We ran MACE-MPA-0 (machine-learned potential) on Ge-III and found that its volume is 22.0 Å³ per atom. When it is measured, the volume is 20.45 Å³/atom (diffraction). We ran PBE+U on orthorhombic C$_{4}$EuFe (Pbam, orthorhombic) and found that its volume is 10.6 Å³ per atom. We ran EAM (force field) on tetragonal Al$_{5}$Ni$_{3}$ (P4/mmm, tetragonal) (-2% biaxial strain in the (001) plane) (remark: doubtful: it relaxed to a cell whose proportions differ from the given one's by over 8%) and found that its volume is 12.3 Å³ per atom. We ran r2SCAN on rhombohedral Al$_{2}$AsSb (R3m, rhombohedral) (-2% uniaxial strain along [11-20]) and found that its volume is 25.8 Å³ per atom. We ran PBEsol on monoclinic Ge$_{2}$PdPt$_{3}$Si$_{2}$ (Pm, monoclinic) (+3% biaxial strain in the (001) plane) and found that its volume is 15.9 Å³ per atom. When Sb (Pm-3m) is calculated with r2SCAN, the volume is 29.2 Å³ per atom. As measured, it has a volume of 31.55 Å³/atom (diffraction). We ran PBEsol on Mn2Sb (P4/nmm) (remark: not the ground state) and found that its volume is 15.6 Å³ per atom. As measured, it has a volume of 18.17 Å³/atom (diffraction). When cubic BiPd (Pm$\bar{3}$m, cubic) is calculated with r2SCAN, the volume is 21.2 Å³ per atom. In experiments on BiPd (P63/mmc), the volume is 22.04 Å³/atom (diffraction).